triclinic CaGe₂O₅, Ir_{Ge} (site 3 of 3), 1-in-8 replacement by PBEsol → total spin magnetic moment of the cell 1 μB, maximum site-projected spin moment 0.404 μB
Ti2TaNi [P4/mmm] by r2SCAN → formation energy from the elements -0.18 eV atom⁻¹
PbSe₂ [I4/mcm], W_{Pb}, 1-in-8 replacement by PBEsol → calculated electronic gap between occupied and empty levels 0.000 eV
La₃ZnN [R3̄c] by SCAN+rVV10 (remark: doubtful: it includes the strain energy of another functional's geometry) → formation energy from the elements -0.85 eV atom⁻¹
InSeS [Cm] by rVV10 → crystal density 4.933 g/cm3, mean nearest-neighbour distance 2.508 Å, avg. NN distance (Se) 2.466 Å, avg. NN distance (S) 2.424 Å
Sc₂PbHfO₆ [R3], Cd_{Sc} (site 2 of 2), 1-in-8 replacement by PBEsol → energy of substitution 7.44 eV
LaScNi2Si2 [P-3m1], (11-20) surface, 6.2 Å film by HISS (remark: doubtful: it includes the strain energy of another functional's geometry) → surface energy per unit area 1.74 J/m²
FeCo4Ni2 [R3m], (11-20) surface, 3.7 Å film by r2SCAN → electronic DOS in a window of about ±0.2 eV centered on the Fermi energy 0.794 states/eV per atom, spin polarisation in the vicinity of the Fermi level -69.40 %, maximum site-projected spin moment 3.230 μB
ordered RbCuS₀.₅Te₀.₅ [Amm2], As_{S}, 1-in-6 replacement by PBEsol → total spin magnetic moment of the cell 1 μB, maximum site-projected spin moment 0.178 μB
ScNbSi [P4/nmm], (001) surface, 14.6 Å film by PBEsol → electron work function 2.84 eV
rutile VO₂, (1 0 0) surface, slab thickness = 9.1 Å by LDA (remark: doubtful: it includes the strain energy of another functional's geometry) → surface energy per unit area 1.04 J/m²
Ti₆PtTe₂ [P6̄2m], (101̄0) surface, slab thickness = 12.5 Å by r2SCAN → electron work function 3.76 eV
MoP [P-6m2], F substituting for P, 25% F by optB86b-vdW → electronic DOS in a window of about ±0.4 eV centered on the Fermi energy 0.537 states/eV per atom
ordered YGa₁.₅Al₁.₅ [R3̄m], neutral Y_{Ga}, 32-atom cell, chemical potentials of the pure elements by SG4 (remark: doubtful: it includes the strain energy of another functional's geometry) → energy of formation 0.25 eV
SrAuBi₂ [P4/nmm], (1 0 0) surface, slab thickness = 4.7 Å by vdW-DF3-opt1 (remark: doubtful: it includes the strain energy of another functional's geometry) → surface energy per unit area 0.58 J/m²
β-W by PET-MAD-S 1.6 (machine-learned potential) → volume per atom 16.2 Å³/atom [experiment: volume = 16.42 Å³/atom (diffraction)]